Compound & Space group & Case & Theory & Remark & Result & measured \\
\hline
TaNbGe & Fmmm, #69 & in the TaNbSi lattice & PBEsol & - & lowest Γ-point phonon frequency excluding acoustic modes (imaginary reported as negative) 95.16 cm-1 & - \\
ordered BaSe$_{0.75}$Te$_{0.25}$ & I4/mmm, #139 & - & WC & - & V/N 37 Å³/atom & - \\
CsScS2 & R-3m & - & GW (G₀W₀@r2SCAN) & - & calculated minimum direct energy gap 4.128 eV & - \\
D022 WNi$_3$ & - & - & rev-vdW-DF2 & - & ΔH$_f$ -0.1 eV atom⁻¹ & - \\
ScNbO$_4$ & F$\bar{4}$3m, #216 & - & AM05 & - & calculated band-gap energy 4.3 eV & ScNbO4 (monoclinic wolframite-type, P2/c): band gap 4.8 eV (powder, UV-vis diffuse reflectance) \\
CdI2-type TiTe$_2$ & - & [1$\bar{1}$00], [0001] shear strain component = +4.5% & PBEsol+DMFT & - & largest paramagnetic-state d-shell local moment at long times 0.113 μ_B; largest instantaneous d-shell moment m$_{inst}$ 1.546 μ_B; quasiparticle mass renormalization 1.151 & - \\
Zn$_2$CoSn & P6$_3$/mmc, #194 & - & r2SCAN & - & V/N 16 Å³/atom & - \\
ordered Zn$_{0.5}$Cd$_{0.5}$O & P4/mmm, #123 & ε_[001] = +1.2%, uniaxial & HSE06 & - & strain energy E$_s$ 0.683 meV per atom; uniaxial tensile stress (negative in compression) 1.556 GPa & - \\
Ca$_2$CuAuO$_4$ & P4/mmm, #123 & - & PBEsol & - & electronic DOS in a window of about ±0.2 eV centered on the Fermi energy 0.684 states/eV per atom; Hill shear modulus 19.37 GPa; Young's modulus E in the Hill approximation 54.51 GPa; elastic modulus C$_{11}$ 210.8 GPa; elastic modulus C$_{12}$ 32.90 GPa; elastic modulus C$_{13}$ 61.03 GPa & - \\
BrF$_5$ & Cmc2$_1$, #36 & - & TM & - & calculated band-gap energy 3.9 eV & - \\
HfNiCuIn & F$\bar{4}$3m, #216 & - & r2SCAN & - & electron-phonon mass enhancement parameter λ 0.278; electronic MFP λ$_e$ (T = 300 K) 7.648 nm & - \\
zinc-blende Si$_{0.5}$Ge$_{0.5}$ & F$\bar{4}$3m, #216 & ε_[110] = +1.5%, uniaxial & PBEsol & - & V/N 21 Å³/atom & - \\
Hf2Ir & I4/mmm & - & HSE06 & - & calculated band-gap energy 0.0 eV & - \\
ordered Sc$_{0.5}$Ga$_{0.5}$N & P2/m, #10 & - & HSE06 & - & calculated minimum direct energy gap 2.461 eV & - \\
Au$_2$PdCuIn$_2$ & C2, #5 & - & LDA & - & electronic DOS in a window of about ±0.2 eV centered on the Fermi energy 0.425 states/eV per atom & - \\
Sr$_2$Ni$_3$ & P$\bar{3}$m1, #164 & - & HSE06 & without LO-TO splitting & highest phonon wavenumber at q = 0 (without LO–TO splitting) 261 cm-1 & - \\